First-principles data

| Crystal | Symmetry | System | Functional | Remark | Result | expt. |
|---|---|---|---|---|---|---|
| cubic K$_3$Sb | - | - | DFT-PBE | - | computed smallest valence-to-conduction band gap at the same k-point 0.880 eV | band gap = 1.4 eV (cubic, p-type) |
| Ca$_2$Zr$_2$Se$_3$Te$_3$ | Amm2, orthorhombic | - | vdW-DF-cx | doubtful: it includes the strain energy of another functional's geometry | formation energy -1.15 eV per atom | - |
| Nb$_3$MoCrN$_5$ | P3m1, trigonal | 3 GPa | DFT-PBEsol | - | DOS near E$_F$ (about ±0.2 eV) 0.440 states/eV per atom | - |
| Li2SrNb2O7 | I4/mmm | -1.5% biaxial strain in the (001) plane | DFT-PBEsol | doubtful: the differences between the cells may be largely numerical noise or rounding | electron band mass 0.40 mₑ | - |
| Ba$_2$YBiO$_6$ | Fm-3m, cubic | in the Ba$_2$YNbO$_6$ lattice | PET-OMAD-S (machine-learned potential) | - | modulus of rigidity (Hill average) 78.68 GPa; Hill-averaged Young's modulus 201.3 GPa; elastic stiffness coefficient c$_{11}$ 303.5 GPa; elastic stiffness coefficient c$_{12}$ 76.61 GPa; elastic stiffness coefficient c$_{44}$ 61.36 GPa; Poisson's ratio (Voigt–Reuss–Hill average) 0.280 | - |
| Cr$_2$Te$_3$ | R-3, rhombohedral | - | DFT-HSE06 | - | net magnetic moment μ 0.02 μB per atom | Cr2Te3 (P-31c): net moment = 0.8 μB/atom (from magnetisation measurements) |
| cubic Laves phase CaRh$_2$ | - | 2.5 GPa | DFT-PBE | - | cell parameter a 7.515 Å; ρ$_{calc}$ 7.697 g/cm³; average nearest-neighbor distance ⟨d$_{NN}$⟩ 2.810 Å; shortest Rh–neighbor distance in the first coordination shell 2.657 Å; longest Rh bond length in the first coordination shell 2.657 Å; volume change -1.906 % | CaRh2 (Fd-3m) at ambient pressure: a = 7.525 Å (experimental value quoted from Wood and Compton) |
| HfNb$_4$N$_5$ | Immm, orthorhombic | 5 GPa | DFT-PBEsol | - | longest Hf bond length in the first coordination shell 2.171 Å; volume change -1.513 % | - |
| CsCl-type RbCl | - | (110)-plane biaxial strain: +2.4% | rSCAN | - | V/N 30.9 Å³ per atom | unstrained RbCl (Fm-3m): volume = 35.60 Å³/atom (diffraction) |
| BaCaZr$_2$O$_6$ | P4/mmm, tetragonal | - | DFT (LDA) | doubtful | harmonic mean of the directional hole effective masses 1.244 mₑ | - |
| CdZrH$_6$ | R-3m, rhombohedral | - | DFT-PBEsol | - | formation energy 0.00 eV per atom | - |
| LiCaAlF$_6$ | P312, trigonal | - | PET-MAD-S 1.6+D3(BJ) (machine-learned potential) | - | V/N 11.4 Å³ per atom | LiCaAlF6 (P-31c): volume = 11.63 Å³/atom (diffraction) |